Simulation summary

Q: What does r²SCAN give for SrTiO3 [P2_1/m] (-1.5% [001] uniaxial strain)?
A: The lowest optical phonon at the zone centre (negative if imaginary) is 64.38 cm⁻¹, the mean electronic relative permittivity is 3.366 and the long-wavelength refractive index (mean over directions) is 1.835.
As measured, unstrained SrTiO3 (cubic perovskite, Pm-3m) has an electronic permittivity of 5.1 (single crystal, ellipsometry) and a refractive index of 2.38 (single crystal, n0).

Q: What does r²SCAN give for Rb2Ag2SeTe [P-6m2] ((10-10) in-plane biaxial strain of -2%)?
A: The lowest optical phonon at the zone centre (negative if imaginary) is 41.23 cm⁻¹.

Task: estimate the r²SCAN result for Ba2Rh2Si3Ge3 [C2] (-2.25% [001] uniaxial strain).
Answer: lowest optical phonon at the zone centre (negative if imaginary) 78.75 cm⁻¹

Task: estimate the GGA-PBEsol result for Ti2Ag [I4/mmm] (-1% [001] uniaxial strain).
Answer: lowest optical phonon at the zone centre (negative if imaginary) 133.9 cm⁻¹

Task: estimate the SevenNet-0 (machine-learned potential) result for InGa3P3Sb [R3m].
Answer: lowest optical phonon at the zone centre (negative if imaginary) 37.13 cm⁻¹

Task: estimate the GGA-PBEsol result for Ge3Sn6C [R3m] (under 1.5 GPa).
Answer: lowest optical phonon at the zone centre (negative if imaginary) 23.65 cm⁻¹

Q: What does GGA-PBEsol give for EuAgSF [P4/nmm]?
A: The lowest optical phonon at the zone centre (negative if imaginary) is 44.23 cm⁻¹.

Task: estimate the PET-OMat-S (machine-learned potential) result for Rh3AuAl4 [P4/mmm].
Answer: lowest optical phonon at the zone centre (negative if imaginary) 29.47 cm⁻¹